Simulation summary

crystal; symmetry; system; lab value; functional; calculated lowest direct band-gap energy E_dir [eV]
lutetium niobate; Cmmm, #65; -; -; LAK; 2.864
GeSi₂N₄; Pm, #6; +2% uniaxial deformation along [010], cell otherwise fixed; -; GFN1-xTB (tight binding); 3.791
TiZr₂Pb₃O₉; Cm, #8; -; -; GLLB-SC; 4.720
Zn₂Cd₂MgS₅; R3m, #160; pressurized to 4 GPa; -; HSE06+D3(BJ)-ATM; 2.770
ZnMgO₂; P3m1, #156; -; ZnMgO2 (alloy, P63mc): band gap 4.5 eV (film); PBE+D3; 1.719
In3AlO6; R3; -0.8% biaxial strain in the (0001) plane; -; RPBE; 2.221
zinc-blende ZnS; F-43m; -; band gap 3.8 eV (cubic, single crystal); GGA-PBEsol; 2.087
SnHfPb₂O₆; Pmm2, #25; uniaxial strain ε = -0.8% along [100]; -; GLLB-SC; 4.368
Ge₄SSeTe₂; Pm, #6; -; -; B3LYP; 1.466
Al₂BiLaO₆; I4̄2m, #121; (001) plane strained biaxially by +2.4%; -; r2SCAN meta-GGA; 2.966
W₄S₅Se₃; P3m1, #156; -; -; HSE06@PBE; 1.478
CuAu-ordered InGaP2; P-4m2; +3% biaxial strain in the (001) plane, other dimensions held; unstrained InGaP2 (alloy, F-43m): band gap 1.9 eV (295 K); GGA-PBE; 0.432
Hf₂Pb₂N₃F₃; Pmmm, #47; pressurized to 12 GPa; -; HSE06 hybrid DFT; 0.332
Sn₂SSe; Pmn2₁, #31; uniaxial strain ε = -0.5% along [001]; -; HSE06 hybrid DFT; 1.460
InGaN₂; Cm, #8; -; In0.5Ga0.5N (alloy, wurtzite, P63mc): band gap 1.75 eV (film, 295 K, optical absorption); GGA-PBE; 0.299
GeSi₄C₅; P3m1, #156; (0001) plane strained biaxially by +1%; -; HSE06@PBE; 3.780